Sn2Ni2Pd7Sb in #164 by DFT-r2SCAN -> density of states within about 0.4 eV of the Fermi level 0.507 states/eV per atom
CoAgS2 in #194 by MACE-MPA-0 (machine-learned potential) -> formation energy -0.3 eV per atom
Nb2WVS8 in Pmm2 by r2SCAN-L -> density of states within about 0.4 eV of the Fermi level 0.372 states/eV per atom, largest spin moment on one atom 1.158 μB
V2Ti2C3 in #160, at 6 GPa by DFT-r2SCAN -> change in volume -2.593 %
SnAl5Ag12 in #189 by DFT-HSE06 -> volume 17 Å³ per atom
bismuthinite (Bi2S3), -1% uniaxial strain along [001] by vdW-DF-cx -> computed smallest direct gap 1.311 eV [experiment: Bi2S3 (Pnma): smallest direct gap 1.7 eV (electrodeposited film)]
Al5InP2Sb4 in #8 by PET-MAD-S 1.6 (machine-learned potential) -> elastic Debye temperature 296.5 K
Al2In3As2Sb3 in #8 by PET-OMAD-S (machine-learned potential) -> volume 30 Å³ per atom
GaInSc2O6 in #146, +1.5% uniaxial strain along [11-20] by DFT-r2SCAN -> volume 12 Å³ per atom
Ni3S in #12, +1.8% shear strain between [010] and [100] by DFT-r2SCAN -> density of states within about 0.2 eV of the Fermi level 0.925 states/eV per atom, energy relative to the unstrained cell 0.645 meV/atom, shear stress 0.979 GPa
IrLa2Ba in #166 by DFT-r2SCAN -> density of states within about 0.2 eV of the Fermi level 0.876 states/eV per atom
C18H10Cl2N2 in #14 by HISS -> computed smallest direct gap 3.252 eV, hole mass (harmonic mean over directions) 3.590 m_e
UAg2F8 in #139 by DFT-r2SCAN (remark: doubtful) -> mean electron effective mass 4.56 electron masses
Bi3La4Te in #13, +1% biaxial strain in the (100) plane, other dimensions held by DFT-PBEsol -> density of states within about 0.4 eV of the Fermi level 0.375 states/eV per atom, energy relative to the unstrained cell 2.584 meV/atom, mean in-plane stress, positive in tension 1.163 GPa
double perovskite ZnUBa2O6, +3% biaxial strain in the (001) plane by HISS -> computed band gap 4.4 eV
Ag2AuPt in #166, +2.4% uniaxial strain along [0001], other dimensions held by BEEF-vdW -> density of states within about 0.2 eV of the Fermi level 0.353 states/eV per atom, mean Fermi velocity 9.529 10⁵ m/s
Hg2SiSe4 in #121, on the lattice of Hg2SiS4 by DFT-PBEsol -> elastic constant C33 60.19 GPa, elastic constant C44 19.99 GPa, Poisson's ratio (Hill average) 0.392, longitudinal speed of sound in a polycrystal 3.119 km/s, transverse speed of sound in a polycrystal 1.314 km/s, elastic Debye temperature 153.2 K
Zn2Pt2Co2ZrHf in #115 by HISS -> density of states within about 0.2 eV of the Fermi level 0.236 states/eV per atom, spin polarisation near the Fermi level 89.27 %, largest spin moment on one atom 1.700 μB
NiAg2Al3 in P3m1 by DFT-PBEsol -> volume 15 Å³ per atom
In3Ga5As8 in R3m, R3m order with 38% unlike pairs by DFT-PBEsol -> formation energy -0.2 eV per atom
Co13Mn3 in #35 by DFT-PBEsol (remark: doubtful) -> formation energy 0.0 eV per atom
Cs2AuP in Cmcm by MS2 (remark: doubtful: it includes the strain energy of another functional's geometry) -> formation energy -0.4 eV per atom
Cu2V in #63 by PBEsol+DMFT -> largest lasting moment of a d shell in the paramagnet 1.081 μB, largest instantaneous moment of a d shell 2.206 μB, mass enhancement of the quasiparticles 1.958
Ni6Ti2B in #225 by DFT-r2SCAN -> density of states within about 0.2 eV of the Fermi level 1.351 states/eV per atom
Bi2Te3-type In2Te3 by HSE06+D3(BJ) -> volume 29 Å³ per atom [experiment: In2Te3 (F-43m): volume 35.18 Å³/atom (diffraction)]
Al2CuO4 spinel, -0.5% uniaxial strain along [001] by DFT-r2SCAN (remark: doubtful: the cells may differ in a second way, such as a distortion that only some of them made, so their differences needn't come from the stated change) -> volume 9 Å³ per atom [experiment: unstrained Al2CuO4 (Fd-3m): volume 9.33 Å³/atom (diffraction)]
Lu2ZnGe2 in Immm by BLYP -> density of states within about 0.2 eV of the Fermi level 0.681 states/eV per atom
GeSb2Te4, sheet, +1% uniaxial strain along a shortest lattice vector by DFT-r2SCAN -> computed smallest direct gap 0.542 eV
Ni2CaSb2 in #12 by PET-OMat-S (machine-learned potential) -> formation energy -0.5 eV per atom
Ir2Ti4Si3Ge in #71 by DFT-r2SCAN -> density 8.214 g/cm³, mean distance to the nearest neighbour 2.462 Å, lattice constant a 7.837 Å, lattice constant b 8.663 Å, lattice constant c 8.728 Å
Bi2K2RbHg3 in #156 by mBEEF -> density of states within about 0.2 eV of the Fermi level 0.333 states/eV per atom
In2Au3PdCa2 in #156, +1% biaxial strain in the (0001) plane by MACE-MPA-0 (machine-learned potential) -> energy relative to the unstrained cell 1.685 meV/atom, mean in-plane stress, positive in tension 1.181 GPa